Calculated properties

Formula & Space group & System & Method & Remark & Highest optical phonon frequency at Γ [1/cm] & measured \\
\hline
CsZnI3 & Cmc21 & - & DFT-PBEsol & without LO-TO splitting & 196 & - \\
In4As3Sb & R3m & - & DFT-r2SCAN & without LO-TO splitting & 219 & - \\
SrFe2SiP & I4mm & - & MACE-MPA-0 (machine-learned potential) & without LO-TO splitting & 365 & - \\
Sc$_2$Co$_3$Ga & R$\bar{3}$m & at 2.5 GPa & CHGNet 0.3.0 (machine-learned potential) & without LO-TO splitting & 267 & - \\
RbMgInCl6 & P312 & - & DFT-PBEsol & without LO-TO splitting & 301 & - \\
L12 MnNi$_3$ & Pm$\bar{3}$m & -1% uniaxial strain along [110] & PET-OMat-S (machine-learned potential) & without LO-TO splitting & 291 & - \\
Cs3K2AuSb2 & R-3m & +1.2% biaxial strain in the (0001) plane & DFT-r2SCAN & without LO-TO splitting & 161 & - \\
chalcopyrite silver thiogallate & I$\bar{4}$2d & +2.4% uniaxial strain along [110], other dimensions held & DFT-PBEsol & without LO-TO splitting & 341 & unstrained AgGaS2 (I-42d): highest zone-centre phonon = 368.3 cm⁻¹ (E(TO) mode) \\
ferroelectric LiNbO3 & R3c & +2% biaxial strain in the (0001) plane, other dimensions held & DFT-PBEsol & without LO-TO splitting & 865 & unstrained LiNbO3 (R-3): highest zone-centre phonon = 738 cm⁻¹ (powder, Raman scattering) \\
Zn$_4$Si & I$\bar{4}$2m & - & DFT-r2SCAN & without LO-TO splitting & 323 & - \\
WMoS$_4$ & R3m & - & GFN1-xTB (tight binding) & doubtful: it relaxed to a cell whose proportions differ from the given one's by over 8%; without LO-TO splitting & 443 & - \\
Bi$_4$As$_2$TeSe$_3$ & Cm & - & MACE-MPA-0 (machine-learned potential) & without LO-TO splitting & 192 & - \\
Nb$_2$CuGe & P4/mmm & - & MACE-MPA-0 (machine-learned potential) & without LO-TO splitting & 228 & - \\
Sr2NiCuSb2 & P-6m2 & -2.4% biaxial strain in the (0001) plane & DFT-r2SCAN & without LO-TO splitting & 240 & - \\
Ba2HgGe & Fm-3m & on the lattice of Sr2HgGe & DFT (LDA) & without LO-TO splitting & 137 & - \\
MoP & P-6m2 & - & DFT (LDA) & without LO-TO splitting & 416 & highest zone-centre phonon = 409 cm⁻¹ (single crystal, Raman at room temperature) \\